DFT results

We ran PBE+D3(BJ) on NiCoO4 (P2/m, no. 10) and found that its formation energy is -0.78 eV per atom.

We ran r2SCAN on V(In)^{0} in ordered In0.5Al0.5P0.5Sb0.5 (R3m, no. 160) (28 atoms per supercell) and found that its mean outward shift of the defect site's first shell of neighbours is -0.075 Å and its largest shift of a host atom is 0.115 Å.

We ran r2SCAN on PbSnSi4C3Ge3 (Cm, no. 8) and found that its mean distance from Sn to its 2 nearest neighbours is 2.172 Å and its mean distance from Pb to its 2 nearest neighbours is 2.441 Å.

We ran vdW-DF-cx on Bi substituting for Hf in HfZr3N4 (Cmmm) (1 in 4) and found that its density of states within about 0.4 eV of the Fermi level is 0.319 states/eV per atom.

We ran vdW-DF-cx on Sn(Al) (site 2 of 3) in ordered Al1.5Ga0.5O3 (R3, no. 146) (1-in-12 replacement) (remark: doubtful: it includes the strain energy of another functional's geometry) and found that its substitution energy is 6.82 eV.

We ran PW91 on the (001) surface of K3SbS4 (I-43m) (7.7 Å film) and found that its electron affinity is 3.26 eV.

When α-CsCl (Pm-3m, no. 221) is calculated with B3LYP, the calculated band gap is 6.95 eV. Experimentally, it has a band gap of 8.3 eV (CsCl type, mostly low-temperature values).

When S substituting for N (3-fold site) in MgSiN2 (P3m1) (1 in 18) is calculated with PBE+D3 (remark: doubtful), the net spin moment of the cell is 0.000 μB and the largest spin moment on one atom is 0.000 μB.

When the (111) surface of L12 Ag3Au (Pm-3m) (9.4 Å film) is calculated with PBE, the work function is 4.61 eV.

When Hg3Zn5S8 (P3m1) is calculated with HSE06@PBE, the calculated widest gap near the Fermi level is 1.424 eV and the calculated gap between filled and empty levels is 1.424 eV.

We ran r2SCAN on Sc4InN5 (C2/m) and found that its calculated widest gap near the Fermi level is 1.108 eV and its calculated gap between filled and empty levels is 1.108 eV.

We ran PET-OMat-S (machine-learned potential) on a (11-20) slab of ordered TiSe0.5S0.5 (P-6m2, no. 187) (film thickness 6.6 Å) and found that its surface energy is 0.89 J/m².

We ran SevenNet-l3i5 (machine-learned potential) on In substituting for Mg in MgNi2Ga (Fm-3m) (1 in 8) and found that its substitution energy is 0.55 eV.

When Hg substituting for Al in Sc3AlN4 (R-3m) (1 in 4) is calculated with PBEsol, the lattice constant a is 3.144 Å, the lattice constant c is 30.35 Å, the mean distance from the doped site to its 6 nearest neighbours is 2.299 Å and the change in volume per atom is 3.326 %.

We ran PBE+D3(BJ) on a two-dimensional (2D) nanosheet of ordered Zr0.5Ti0.5SeTe (Pm, no. 6) (2 ML) and found that its cleavage energy is 0.55 J/m².

We ran PBEsol on Ti(Zr)^{0} in ordered Zr0.5Ti0.5Si (Pmc21, no. 26) (32 atoms per supercell) and found that its density of states within about 0.4 eV of the Fermi level is 0.384 states/eV per atom.

When a two-dimensional (2D) nanosheet of CrWSn2S8 (Pmm2, no. 25) (1-layer slab) is calculated with optB88-vdW (remark: doubtful), the work function is 3.89 eV.

We ran PBEsol on a (11-20) slab of 1H-AlCaSi (film thickness 4.2 Å) and found that its calculated band gap is 0.00 eV. In experiments on bulk AlCaSi (P-6m2), the band gap is 0 eV (a metal, no gap).

When a sheet of BN (P-6m2) (2 layers) is calculated with HSE06@PBE (remark: doubtful), the ionization potential is 6.68 eV.

We ran PBEsol on AlInNSb (R3m, no. 160) (remark: doubtful) and found that its density of states within about 0.4 eV of the Fermi level is 0.257 states/eV per atom.

When Cu3BrI2 (Imm2) is calculated with PBE, the calculated smallest direct gap is 0.871 eV.

We ran PBEsol on O(i)^{0} in Co4MgO8 (R3m, no. 160) (26-atom cell, chemical potentials of the pure elements) and found that its formation energy is 1.42 eV.

We ran r2SCAN on P(i)^{0} in InBP2 (R3m, no. 160) (28 atoms per supercell) and found that its density of states within about 0.4 eV of the Fermi level is 0.117 states/eV per atom.

When Mn(Fe) (site 1 of 2) in NiFe2B3 (Cmcm, no. 63) (x_Mn = 12.5%) is calculated with PBEsol, the lattice constant a is 2.862 Å, the lattice constant b is 22.03 Å, the lattice constant c is 2.957 Å, the mean distance from the doped site to its 7 nearest neighbours is 2.112 Å and the change in volume per atom is 0.377 %.